DFT results

Calculations on C49 zirconium disilicide (-3% biaxial strain in the (001) plane, other dimensions held) with hybrid DFT (HSE06) (remark: without LO-TO splitting) yield a highest zone-center phonon of 477 cm⁻¹.
With DFT (r2SCAN), we obtain for ordered Mg0.5Hg0.5SnAs1.5P0.5 (space group P1, no. 1) (+2.25% biaxial strain in the (001) plane) (remark: without LO-TO splitting) a highest zone-center phonon of 330 cm⁻¹.
With PET-OMat-S (machine-learned potential), we obtain for K2Mg3SnP4 (space group C222) (remark: without LO-TO splitting) a highest zone-center phonon of 348 cm⁻¹.
With MACE-MPA-0 (machine-learned potential), we obtain for LaZnSi (space group I4_1md, no. 109) (remark: without LO-TO splitting) a highest zone-center phonon of 296 cm⁻¹.
Calculations on ordered AlP0.25As0.5Sb0.25 (space group P-42m, no. 111) with PET-OMAD-S (machine-learned potential) (remark: without LO-TO splitting) yield a highest zone-center phonon of 383 cm⁻¹.
With DFT (r2SCAN), we obtain for ordered Ge0.3Si0.7 (space group I-4m2, no. 119) (remark: without LO-TO splitting) a highest zone-center phonon of 503 cm⁻¹. In the lab, Ge0.3Si0.7 (alloy, Fd-3m) shows a highest zone-centre phonon of 499 cm⁻¹ (film, Raman).
Calculations on BaAuO4 (space group P-1, no. 2) (on the lattice of BaCuO4) with hybrid DFT (HSE06) (remark: without LO-TO splitting) yield a highest zone-center phonon of 1292 cm⁻¹.
With DFT (PBEsol), we obtain for Ba2TcH7 (space group Cm, no. 8) (+6.75% shear strain between [001] and [010]) (remark: doubtful: the cell may not be fully relaxed; without LO-TO splitting) a highest zone-center phonon of 1942 cm⁻¹.